DFT results

(11-20) rhombohedral AsP surface (R3m, No. 160), 16.3 Å film by GGA-PBE (remark: doubtful: it includes the strain energy of another functional's geometry) => surface energy σ 0.57 J/m^2
CuAu-ordered Ga2AsP (P-4m2) by GGA-PBE => θD^el 370.0 K
(11-20) rhombohedral GaIn4As4Sb surface (R3m, No. 160), 4.3 Å film by GGA-PBEsol => CBM depth below vacuum 3.68 eV
orthorhombic In2NP (Pmc2_1, No. 26) by HSE (remark: doubtful: the step to a band edge, which was taken from another method's bands, may not hold here) => computed Eg 0.00 eV
CsNbF6 (R-3), (11-20) surface, 8.0 Å film by rSCAN (remark: doubtful: it includes the strain energy of another functional's geometry) => surface energy σ 0.10 J/m^2
Hf4CN3 (Pm-3m) by WC => heat of formation -1.93 eV/atom
In5GaN6 (P31m), (10-10) surface, 5.2 Å film by r²SCAN => computed Eg 0.48 eV
triclinic Al5Ga2As7 (P1, No. 1), Mg replacing Ga, 1 in 4 by GGA-PBEsol => length of lattice vector a 5.686 Å, cell parameter along the b axis 6.979 Å, c 9.019 Å, average nearest-neighbor distance at the 4-coordinate dopant site 2.566 Å, lattice volume change on a per-atom basis 1.105 %
monoclinic BiSb3S2Te4 (Cm, No. 8), neutral Bi-on-Te antisite defect (site 3 of 4), 30-atom cell, from the pure elements by PBE+D3 (remark: doubtful: it includes the strain energy of another functional's geometry) => defect formation enthalpy ΔHf 1.02 eV
α-Bi2SeO5 (Aem2, No. 39), neutral interstitial O, 32-atom cell by r2SCAN+D4 => computed max. energy gap near EF 3.405 eV, computed HOMO-LUMO gap 3.405 eV
(0001) ilmenite-type magnesium metastannate surface (R-3, No. 148), 4.8 Å film by GGA-PBE => CBM depth below vacuum 2.59 eV
rhombohedral InSc2YN4 (R3m, No. 160), neutral Y monovacancy, 32-atom cell by GGA-PBE (remark: doubtful) => net magnetic moment of the simulation cell (spin only) 0.003 Bohr magnetons, maximum atom-resolved spin moment 0.001 Bohr magnetons
cubic Zn3Na2Te4 (P-43m, No. 215), neutral Na monovacancy (site 1 of 2), 36-atom cell by LDA => net magnetic moment of the simulation cell (spin only) 0.975 Bohr magnetons, maximum atom-resolved spin moment 0.076 Bohr magnetons
SeS2 (C2), neutral S-on-Se antisite, 24-atom cell, Se-rich by r2SCAN+D3(BJ) (remark: doubtful: it includes the strain energy of another functional's geometry) => defect formation enthalpy ΔHf -0.07 eV
BaS2 (Cmmm), (100) surface, 6.5 Å film by PBEsol+D3 => work function φ 3.58 eV
(10-11) A7 antimony surface, 10.8 Å film by WC (remark: doubtful: it includes the strain energy of another functional's geometry) => surface energy σ 0.46 J/m^2
Ge3Si3N8 (P31c), Sb substituting for Ge, 1 in 6 by GGA-PBEsol => net magnetic moment of the simulation cell (spin only) 0.983 Bohr magnetons, maximum atom-resolved spin moment 0.188 Bohr magnetons
(110) B2 potassium chloride surface (Pm-3m, No. 221), 13.2 Å film by r²SCAN => surface energy σ 0.24 J/m^2; vs expt.: KCl (Fm-3m): surface energy = 0.11 J/m² (298 K)
tetragonal SnInAg6 (P4/mmm, No. 123), neutral In monovacancy, 32-atom cell by GGA-PBE (remark: doubtful) => density of electronic states g(E) within roughly 0.4 eV on either side of the Fermi level 0.301 states/eV per atom
tetragonal Hf2MgN3I (P4/mmm, No. 123), neutral interstitial N, 28-atom cell by r²SCAN => density of electronic states g(E) within roughly 0.4 eV on either side of the Fermi level 0.122 states/eV per atom
vanadium dioxide(R), (100) facet, 6.9 Å film by GGA-PBEsol => net magnetic moment μ 0.33 μB per atom
CuSe2 (Pnnm), neutral Cu vacancy, 24-atom cell by GGA-PBE => density of electronic states g(E) within roughly 0.4 eV on either side of the Fermi level 0.492 states/eV per atom
tetragonal SnMg2P2 (P-4m2, No. 115) by GGA-PBE => computed Eg 0.00 eV
orthorhombic MoW3GeSi7 (Amm2, No. 38), neutral Si monovacancy (next to 1 Mo, 5 Si and 4 W), 24-atom cell by GGA-PBE => density of electronic states g(E) within roughly 0.4 eV on either side of the Fermi level 0.339 states/eV per atom
Sr2TiNbO6 (I4/m), Na substituting for Sr, 1 in 6 by MACE-MPA-0 (machine-learned potential) => substitution energy 1.58 eV
(010) monoclinic SnZnAsP surface (Cc, No. 9), 4.1 Å film by r²SCAN => valence band maximum below the vacuum level 5.42 eV
Al3PAsSb (P3m1), S substituting for P, 1 in 4 by LDA => length of lattice vector a 4.073 Å, c 9.856 Å, average nearest-neighbor distance at the 4-coordinate dopant site 2.477 Å, lattice volume change on a per-atom basis -0.168 %
MoWSi4 (Cmmm), (010) surface, 11.7 Å film by LDA (remark: doubtful: it includes the strain energy of another functional's geometry) => surface energy σ 2.86 J/m^2
orthorhombic Li4TeSeO8 (Amm2, No. 38) by HSE06@PBE => computed Eg 4.38 eV
monoclinic Al6AsP3Sb2 (C2, No. 5) by GGA-PBEsol => average nearest-neighbor distance around As (CN = 4) 2.475 Å, average nearest-neighbor distance around P (CN = 4) 2.406 Å
monoclinic Sn3ZrS8 (C2/m, No. 12), neutral S monovacancy (site 1 of 4), 24-atom cell, from the pure elements by PBE+D3(BJ) => defect formation enthalpy ΔHf 1.78 eV
aluminum antimonide by rSCAN => computed Eg 1.48 eV; vs expt.: band gap = 1.6 eV